Benchmark for PuOBr (P4/nmm)

Formation energy: calculated: r²SCAN -2.924 eV/atom; GGA-PBEsol -2.685 eV/atom; r2SCAN+U -2.987 eV/atom; r2SCAN+rVV10 -2.927 eV/atom | experiment: -870 kJ/mol, or -3.0057 eV/atom (formation enthalpy, 298 K, derived from reaction data); -206.4 kcal/mol, or -2.983 eV/atom (formation enthalpy, 298 K); -872.8 kJ/mol, or -3.015 eV/atom (formation enthalpy); -870.1 kJ/mol, or -3.006 eV/atom (formation enthalpy, 298.15 K, NEA critical review)
Density: calculated: r²SCAN 8.57 g/cm³; GGA-PBEsol 9.408 g/cm³; r2SCAN+U 8.56 g/cm³; r2SCAN+rVV10 9.41 g/cm³ | experiment: 9.07 g/cm³ (tetragonal, PbFCl type); 9.08 g/cm³ (tetragonal)
Lattice constant c: calculated: GGA-PBEsol 7.926 Å | experiment: 7.56 Å (PbFCl type); 7.571 Å; 7.556 Å
Volume: calculated: GGA-PBEsol 20 Å³/atom; r²SCAN 21.97 Å³/atom; r2SCAN+rVV10 19.99 Å³/atom; r2SCAN+U 22 Å³/atom | experiment: 20.41 Å³/atom (diffraction)
Lattice constant a: calculated: GGA-PBEsol 3.891 Å | experiment: 4.022 Å; 4.01 Å (PbFCl type); 4.014 Å